With r2SCAN+rVV10, we obtain for MgCd2S3 (P-3m1) a bulk modulus of 84 GPa.
With DFT (r2SCAN), we obtain for Al3Ru4B2 (P4/mmm) a bulk modulus of 241 GPa.
With r2SCAN+rVV10, we obtain for InTlO2 (Ima2) a bulk modulus of 52 GPa.
With DFT (PBE), we obtain for CoTaB (P-62m) a bulk modulus of 277 GPa.
Calculations on Be2NaRbF6 (P-1) with DFT (r2SCAN) yield a bulk modulus of 21 GPa.
With DFT (r2SCAN), we obtain for Ni3Cr3SiP2 (P-62m) a bulk modulus of 148 GPa.
With DFT (r2SCAN), we obtain for PtV (P4/mmm) a bulk modulus of 223 GPa.
With DFT (r2SCAN), we obtain for orthorhombic WP2 a bulk modulus of 198 GPa. Experiment gives WP2 (Cmc21) a bulk modulus of 234 GPa (equation-of-state fit to compression data).
Calculations on ZnWO3(TeO3) (P3) with DFT (r2SCAN) yield a bulk modulus of 53 GPa.
With DFT (PBE), we obtain for Ti2VB3H3 (P-3m1) a bulk modulus of 204 GPa.
With DFT (PBE), we obtain for Mg2Tb (P6/mmm) a bulk modulus of 39 GPa.
Calculations on KBSe3 (Cc) (ISPIN = 1) with r2SCAN+rVV10 yield a bulk modulus of 22 GPa.
Calculations on Cr3N2 (I4/mmm) (ISPIN = 1) with DFT (PBE) yield a bulk modulus of 289 GPa.
Calculations on Tb3V2B10 (P6/mmm) with DFT (PBE) yield a bulk modulus of 201 GPa.
With r2SCAN+rVV10, we obtain for NaMn2AlO6 (C2/m) a bulk modulus of 81 GPa.
Calculations on Ga4Na (I4/mmm) with DFT (r2SCAN) yield a bulk modulus of 52 GPa.